First-principles data

r2SCAN+rVV10 run on ScTaO4 (Pmn21), (100) surface, 5.9 Å film finished: conduction band minimum below the vacuum level = 2.46 eV
rev-vdW-DF2 run on Ge13C (I-4m2) finished: density of states N(E) averaged over approximately E_F ± 0.4 eV = 0.087 states/eV per atom
r²SCAN run on hexagonal Ni3In, W_In defect, 1/6 substitution (remark: doubtful: the average over energy may be far from the value at the Fermi level itself, and can even change the other way) finished: density of states N(E) averaged over approximately E_F ± 0.4 eV = 0.971 states/eV per atom
r2SCAN+rVV10 run on Mo2SSe2Te (P3m1), neutral Mo vacancy (next to 3 S and 3 Se), 24-atom cell (remark: doubtful) finished: net magnetic moment of the simulation cell (spin only) = 0.000 Bohr magnetons
DFT-LDA run on Ba2MgAu, (110) film, about 8 Å thick (on the ordered crystal's own axes) finished: theoretical energy band gap = 0.00 eV
r²SCAN run on cubic RuRhAlSi(110) (F-43m, no. 216), 6.2 Å thick finished: density of states N(E) averaged over approximately E_F ± 0.2 eV = 0.501 states/eV per atom
HSE run on trigonal MgHgTe2(11-20) (P3m1, no. 156), 9.2 Å thick finished: ionization energy = 5.89 eV
HSE run on rhombohedral CsNbCl6 (R-3m, no. 166), Hf_Nb defect, 1/4 substitution finished: theoretical width of the largest electronic gap close to E_F = 2.752 eV, theoretical HOMO-LUMO energy gap ΔE_HL = 0.330 eV, net magnetic moment of the simulation cell (spin only) = 1 Bohr magnetons, max. atomic spin moment m_s = 0.110 Bohr magnetons
rVV10 run on monoclinic Hf2TaS3Te3 (Cm, no. 8) finished: formation energy per atom = -1.02 eV per atom
GGA-PBEsol run on tetragonal Sr2Au (I4/mcm, no. 140), Zn_Au defect, 1/8 substitution finished: density of states N(E) averaged over approximately E_F ± 0.4 eV = 0.818 states/eV per atom
GGA-PBEsol run on tetragonal YCoC (P42/mmc, no. 131), N_C defect, 1/8 substitution (remark: doubtful) finished: net magnetic moment of the simulation cell (spin only) = 0.000 Bohr magnetons
r²SCAN run on monoclinic LiCoPO4 (C2/c, no. 15), neutral V_O defect (3-fold site), 42-atom host supercell finished: net magnetic moment of the simulation cell (spin only) = 18 Bohr magnetons, max. atomic spin moment m_s = 2.654 Bohr magnetons
GGA-PBEsol run on tetragonal Zr4Cu3 (I4/mmm, no. 139) finished: B_0 = 123 GPa
v2-sregTM run on tetragonal Mg2SiO4 (I-42d, no. 122), N_O defect, 1/24 substitution finished: net magnetic moment of the simulation cell (spin only) = 1.014 Bohr magnetons, max. atomic spin moment m_s = 0.545 Bohr magnetons
DFT-LDA run on MgNi4Ga3 (R-3m), (10-10) surface, 4.7 Å film finished: theoretical energy band gap = 0.00 eV
DFT-LDA run on monoclinic TiAl5 (C2/m, no. 12), In_Al defect (site 1 of 3), 1/30 substitution (remark: doubtful: it includes the strain energy of another functional's geometry) finished: substitution energy E_sub = 0.70 eV
GGA-PBEsol run on trigonal Co7Ni2(0001) (P-31m, no. 162), 12.0 Å thick finished: net magnetic moment μ = 1.45 Bohr magnetons per atom
HSE run on Sc6FeZn5 (Immm), (001) surface, 13.7 Å film finished: work function = 3.80 eV
GGA-PBEsol run on tetragonal FeIr3Ga2 (P4/mmm, no. 123) finished: elastic stiffness coefficient c13 = 220.6 GPa, elastic stiffness coefficient c33 = 320.7 GPa, elastic stiffness coefficient c44 = 112.0 GPa, max. atomic spin moment m_s = 3.064 Bohr magnetons, Voigt-Reuss-Hill Poisson ratio ν_VRH = 0.352, polycrystalline longitudinal elastic wave velocity v_l = 4.775 km s⁻¹
DFT-LDA run on Ga4AlP3Sb2 (Cm), (010) surface, 8.1 Å film (remark: doubtful: it includes the strain energy of another functional's geometry) finished: E_surf = 0.77 J/m2
r2SCAN+rVV10 run on tetragonal VNi(001) (P4/nmm, no. 129), 10.8 Å thick finished: density of states N(E) averaged over approximately E_F ± 0.2 eV = 0.902 states/eV per atom, spin polarization around the Fermi energy = 30.18 %, max. atomic spin moment m_s = 1.682 Bohr magnetons
r²SCAN run on monoclinic HfSeTe (C2/m, no. 12), atomically thin sheet, thickness of 3 layers finished: conduction band minimum below the vacuum level = 4.88 eV
HSE run on tetragonal V2Ir3Al (P4/mmm, no. 123), Cd_Al defect, 1/4 substitution (remark: doubtful) finished: substitution energy E_sub = 3.29 eV
HSEsol run on MgZn3O4 (C2/m), (001) surface, 11.1 Å film finished: theoretical smallest direct gap = 3.208 eV [experiment: Mg0.25Zn0.75O (alloy, wurtzite, P63mc): band gap 3.8 eV (film, 300 K, optical absorption)]
GAM run on zinc-blende GaN (F-43m), W substituting for Ga, 1 in 16 finished: substitution energy E_sub = 4.78 eV
r²SCAN run on Hf8Al3GaS2 (P1) finished: density of states N(E) averaged over approximately E_F ± 0.4 eV = 0.492 states/eV per atom, Hf4Ga2S–Hf4Al2S mixing energy (C2/m endmembers as reference) = 5.411 meV per atom
r²SCAN run on monoclinic Ba3Zn4Ga2 (C2/m, no. 12) finished: formation energy per atom = -0.31 eV per atom
TM run on hexagonal Ti5Sn3 (P63/mcm, no. 193), As_Sn defect, 16.7% As substitution finished: density of states N(E) averaged over approximately E_F ± 0.4 eV = 0.874 states/eV per atom
rev-vdW-DF2 run on LiTlHgTe2 (C2/m) finished: effective mass of electrons = 0.18 m0
PET-MAD-S 1.6 (machine-learned potential) run on trigonal YSc3In2N6 (P3m1, no. 156), neutral Y_In defect (site 1 of 2), 48-atom simulation cell, with respect to the elemental phases finished: formation energy E_f = -3.99 eV
r²SCAN run on tetragonal MgNbPt2(110) (P4/mmm, no. 123), 8.1 Å thick finished: work function = 4.51 eV
DFT-LDA run on orthorhombic InGa5P4As2 (C222, no. 21), neutral P_Ga defect (site 2 of 3), 24-atom simulation cell, with respect to the elemental phases (remark: doubtful: it includes the strain energy of another functional's geometry) finished: formation energy E_f = 2.39 eV